DFT results

Ba3O9PbTi2 (Amm2, No. 38), neutral Pb interstitial, cell size N_atoms = 30 by HISS (remark: doubtful: the moment doesn't fit the electron count, so bands are partly filled on this k-mesh) -> computed largest eigenvalue gap in the neighborhood of the Fermi level 0.254 eV, computed energy gap between occupied and unoccupied states 0.000 eV, net μ_spin per cell 1 Bohr magnetons, highest spin magnetic moment among all atomic sites 0.162 Bohr magnetons
full-Heusler PbPd2Sc by r2SCAN-L -> density of electronic states g(E) within roughly 0.4 eV on either side of the Fermi level 0.501 states/eV per atom
Au3Ca2Y (C2/m, No. 12), Hf on the Y site, 1 of 4 replaced by HSE06 -> density of electronic states g(E) within roughly 0.4 eV on either side of the Fermi level 0.494 states/eV per atom
AlGa2In2N5 (C2, No. 5) by PET-OMat-S (machine-learned potential) -> cell volume per atom 13.1 Å³/atom
Cd2Ge4Mn3Re3 (Cmmm, No. 65) by PBEsol -> B_0 145 GPa
LaYBiTe (R3m), P substituting for Te, 1 in 7 by PBEsol -> substitution energy E_sub -0.21 eV
VMoO5 (P4/n) by r2SCAN -> density of electronic states g(E) within roughly 0.4 eV on either side of the Fermi level 0.088 states/eV per atom, spin polarisation of the electronic states near the Fermi level 44.14 %, highest spin magnetic moment among all atomic sites 0.896 Bohr magnetons [measured: ordered moment = 0.41 μB (for V, 2 K, neutron powder diffraction)]
F3Nb2O2 (C2/c, No. 15), (001) surface, 8.1 Å slab by r2SCAN -> work function φ 3.76 eV
AlAu6La2 (P-3m1, No. 164), (11-20) surface, 12.5 Å slab by r2SCAN+SOC -> density of electronic states g(E) within roughly 0.2 eV on either side of the Fermi level 0.430 states/eV per atom
MgTi2Zr3 (P4/mmm, No. 123), (110) surface, 6.4 Å slab by HSE06 -> work function φ 3.65 eV
Sb2TiV5 (P-4m2, No. 115), In on the Sb site, 1 of 8 replaced by r2SCAN -> a 4.965 Å, unit-cell edge length c 4.952 Å, mean dopant–neighbour distance over the 12 closest atoms 2.791 Å, volume change per atom 0.335 %
AgCuAl2Se4 (I-42m), (100) surface, 11.2 Å film by HSE06 -> valence band maximum below the vacuum level 6.19 eV